* GaBiAg2S4 [I-4]: r²SCAN (remark: without LO-TO splitting) highest-frequency Γ mode without LO–TO splitting 330 1/cm
* 3R-tungsten disulphide, +3% biaxial strain parallel to (0001): r2SCAN+D3(BJ) strain along the (0001) plane normal -1.495 %
* Au2TeS3 [Cc]: r²SCAN softest optical mode frequency at q = 0 (negative if unstable) 30.50 1/cm, direction-averaged optical dielectric constant 7.762, long-wavelength index of refraction (isotropic average) 2.786
* SnHf2Mg [P4/mmm]: SCAN (remark: doubtful: it includes the strain energy of another functional's geometry) formation enthalpy -0.24 eV per atom
* aluminium nitride [Fm-3m], -3.6% (001) biaxial strain, out-of-plane dimension fixed: r²SCAN strain energy 48.96 meV per atom, direction-averaged in-plane stress σ_ip (positive for tension) -29.24 GPa
* AlZnY2 [Amm2]: HSE06 average volume per atom 24.4 Å³ per atom
* In3Pd2 [P-3m1], uniaxial [11-20] strain of +1%: r²SCAN calculated band gap 0.00 eV
* Ga2MoNaF6 [Fm-3m]: PBEsol+SOC magnetic moment 0.30 Bohr magnetons per atom
* GaIn2ScN4 [Pmm2]: PBEsol (remark: without LO-TO splitting) highest-frequency Γ mode without LO–TO splitting 597 1/cm
* Mo2TiSe6 [C2/m], on the lattice of Zr2TiSe6: r2SCAN+rVV10 (remark: without LO-TO splitting) highest-frequency Γ mode without LO–TO splitting 308 1/cm
* Si5C3Ge2 [I-4m2], -0.8% biaxial strain parallel to (001): PBEsol (remark: doubtful) strain energy 0.759 meV per atom
* In5Al3Pd4 [P-43m]: r²SCAN average volume per atom 20.2 Å³ per atom
* copper(II) oxide [P42/mmc]: PET-OMAD-S (machine-learned potential) average volume per atom 10.7 Å³ per atom [measured: CuO (C2/c): volume 10.11 Å³/atom (diffraction)]
* KCsAs2O4 [C2]: r2SCAN+D3(BJ) direction-averaged optical dielectric constant 3.117, long-wavelength index of refraction (isotropic average) 1.766
* C15 Co2La [Fd-3m]: vdW-DF-C09 softest optical mode frequency at q = 0 (negative if unstable) 123.7 1/cm
* Sn3Co6V2Ti [Immm], at a pressure of 16 GPa: PBEsol (remark: without LO-TO splitting) highest-frequency Γ mode without LO–TO splitting 303 1/cm